Computed values

PBE0@PBE run on rhombohedral ordered Mg0.5Zn0.5O (No. 166), (10-10) slab, 3.5 Å thick film finished: conduction band minimum below the vacuum level = 3.32 eV
PET-OMat-S (machine-learned potential) run on Hf3Zr2N5 (R-3m), neutral N vacancy (site 2 of 3), 30-atom cell, from the pure elements finished: ΔE_f = 3.40 eV
TPSS run on trigonal ordered W0.25Mo0.75N (No. 164), substitutional Nb impurity at the W site (Nb(W)), 1/4 substitution (remark: doubtful: it includes the strain energy of another functional's geometry) finished: substitution energy E_sub = -1.66 eV
DFT (r2SCAN) run on tetragonal CdP2 (cadmium diphosphide) (No. 98), substitutional Ag impurity at the Cd site (Ag(Cd)), with 12.5% silver finished: calculated maximum bandgap in the neighbourhood of the Fermi energy = 0.876 eV, calculated HOMO-LUMO energy gap ΔE_HL = 0.000 eV; vs experimental value: undoped CdP2 (P43212): band gap = 2.02 eV (single crystal, 293 K)
DFT (PBEsol) run on α-cristobalite germanium dioxide, (100) slab, 5.0 Å thick film finished: calculated direct band gap = 3.589 eV; vs experimental value: bulk GeO2 (rutile, P42/mnm): band gap = 4.68 eV (10 K, optical absorption)
PET-MAD-S 1.6 (machine-learned potential) run on hexagonal BaSi2 (barium disilicide) (No. 191) finished: heat of formation = -0.41 eV/atom; vs experimental value: BaSi2 (Pnma): formation enthalpy = -140 kJ/mol (powder, Knudsen effusion vapour pressures)
DFT (LDA) run on Mo2SSe3 (P-6m2), Cl substituting for S, 1 in 6 (remark: doubtful) finished: net spin magnetization integrated over the cell = 0.000 μ_B, maximum atom-resolved spin moment = 0.000 μ_B
DFT (PBEsol) run on monoclinic CSi2N4 (No. 11) finished: volume = 9.0 Å³/atom
PBE+D3(BJ) run on SnSb2Se2Te2 (R3m), sheet, 1 layer finished: calculated direct band gap = 0.479 eV
DFT (PBEsol) run on hexagonal CaNi2Si (No. 194), substitutional Cu impurity at the Ni site (Cu(Ni)), 1/16 substitution finished: DOS near E_F (about ±0.4 eV) = 0.532 states/eV per atom
PET-MAD-S 1.6 (machine-learned potential) run on Rb2AgInBr3Cl3 (Fmm2) finished: volume = 30.6 Å³/atom
SevenNet-0 (machine-learned potential) run on orthorhombic ScVGe4 (No. 22), (110) slab, 8.7 Å thick film finished: specific surface energy = 0.80 J/m²